Simulation summary

Q: What does GW (G0W0 from LDA) give for cubic AlN (aluminum nitride) (space group Fm3̄m, no. 225) (-3% biaxial strain parallel to (110), zero out-of-plane strain)?
A: The calculated Eg (direct) is 8.130 eV.
In the lab, AlN (F-43m) shows a smallest direct gap of 5.93 eV (film, spectroscopic ellipsometry).

Q: What does DFT (PBEsol) give for hexagonal Zn₃Cu₂Ca (space group P6/mmm, no. 191)?
A: The formation energy from the elements is -0.22 eV atom⁻¹.

Q: What does DFT (PBEsol) give for tetragonal CuAg₃ (space group P4/mmm, no. 123)?
A: The V/N is 15.3 Å³ per atom.

Q: What does MACE-MPA-0 (machine-learned potential) give for triclinic V₃Nb₃Hf₂S₁₂ (space group P1, no. 1)?
A: The θD from elastic constants is 297.0 K.

Task: estimate the DD-PBE0 result for GaAl4P5 (space group I-4).
Answer: calculated Eg (direct) 2.790 eV

Task: estimate the r2SCAN meta-GGA result for tetragonal CuRu₄Nb₃ (space group I4/mmm, no. 139).
Answer: cell parameter a 4.422 Å, length of lattice vector c 12.30 Å, ρ_calc 10.31 g/cm³ and average distance from each atom to its closest neighbor 2.639 Å

Q: What does HSE06 hybrid DFT give for KCu3O2 (space group P2)?
A: The calculated bandgap energy is 2.39 eV.

Q: What does PET-OMat-S (machine-learned potential) give for orthorhombic InScYN₃ (space group Imm2, no. 44) (-1.5% biaxial strain parallel to (001), zero out-of-plane strain)?
A: The elastic strain energy is 7.637 meV per atom and the direction-averaged in-plane stress σip (positive for tension) is -6.434 GPa.

Task: estimate the r2SCAN meta-GGA result for tetragonal Ir₂Nb₂Ca (space group I4/mmm, no. 139).
Answer: resistivity ρ at 300 K 19.0 μΩ·cm

Task: estimate the HSE06 hybrid DFT result for tetragonal IrTa₈ (space group I4/mmm, no. 139) (in the V₈Ir lattice).
Answer: density of states within about 0.2 eV of the Fermi energy 0.437 states/eV per atom

Task: estimate the SevenNet-l3i5+D3(BJ) (machine-learned potential) result for Sr4BaS5 (space group I4/mmm).
Answer: V/N 28.1 Å³ per atom

Task: estimate the r2SCAN meta-GGA result for CuSn2 (space group Fm-3m).
Answer: ρ_calc 7.528 g/cm³, average distance from each atom to its closest neighbor 2.783 Å, cell parameter a 6.428 Å and mean bond length between the Cu site and its 8 nearest neighbours 2.783 Å

Q: What does r2SCAN meta-GGA give for monoclinic Cd₃MgSeTe₃ (space group Cm, no. 8)?
A: The electron band mass is 0.12 m₀.

Q: What does PET-OMat-S (machine-learned potential) give for tetragonal SnIrCa (space group P4/nmm, no. 129)?
A: The C44 is 27.79 GPa, the νH is 0.259, the longitudinal sound velocity vl (polycrystalline) is 3.729 km s⁻¹, the polycrystalline shear wave velocity is 2.127 km s⁻¹ and the θD from elastic constants is 245.4 K.

Task: estimate the r2SCAN meta-GGA result for half-Heusler SnPtZr (+3% axial strain along [001] at fixed cross-section).
Answer: average distance from each atom to its closest neighbor 2.791 Å, min. Zr–1NN distance 2.791 Å and maximum distance from Zr to its first-shell neighbors 2.791 Å

Task: estimate the rev-vdW-DF2 result for monoclinic Cu₄Sr₃BaSb₄ (space group C2/m, no. 12).
Answer: density of states within about 0.4 eV of the Fermi energy 0.212 states/eV per atom